compound	symmetry	system	theory	result	experiment
YLa₅O₉	Cm	-	DFT-PBEsol	a-axis length 13.69 Å; unit-cell parameter b 3.880 Å; c 8.993 Å	-
Al₄P₃Sb	R3m	P-site Ge (Ge_{P}) (site 1 of 3), 1 in every 12 substituted	DFT-PBEsol	a-axis length 3.971 Å; c 39.69 Å; mean distance between the dopant and its 4 nearest neighbours 2.401 Å; relative variation of the volume per atom 0.718 %	-
TiHfSe₄	P3̄m1	-	PBE+D3(BJ)	a-axis length 3.609 Å; c 11.90 Å	-
vanadium dioxide(R)	-	-	DFT-PBEsol	a-axis length 4.540 Å; c 2.807 Å; density 4.763 g/cm³; average nearest-neighbour interatomic distance 1.907 Å; smallest interatomic separation 1.907 Å	a = 4.54 Å (rutile, X-ray diffraction), density = 4.65 g/cm³ (C4 (rutile type))
RuWO₄	Cmmm	-	DFT-PBE	a-axis length 6.817 Å; unit-cell parameter b 6.909 Å; c 2.830 Å; density 8.693 g/cm³; average nearest-neighbour interatomic distance 1.977 Å; smallest interatomic separation 1.939 Å	-
L12 Pt₃Zn	Pm3̄m	-	DFT-PBE	a-axis length 3.926 Å; density 17.85 g/cm³; average nearest-neighbour interatomic distance 2.776 Å; smallest interatomic separation 2.776 Å	a = 3.893 Å (L1_2, below about 800 C)
GaSc₄N₅	R3̄m	-	DFT-PBE	a-axis length 3.175 Å; c 38.29 Å; density 4.763 g/cm³; average nearest-neighbour interatomic distance 2.227 Å; average nearest-neighbor distance around Ga (CN = 6) 2.190 Å	-
ThCr2Si2-type BaRh2As2	I4/mmm	-	DFT-r2SCAN	a-axis length 4.053 Å; c 13.03 Å; density 7.646 g/cm³; average nearest-neighbour interatomic distance 2.644 Å; smallest interatomic separation 2.447 Å	a = 4.053, c = 12.77 Å (tetragonal ThCr2Si2 type, single crystal X-ray diffraction)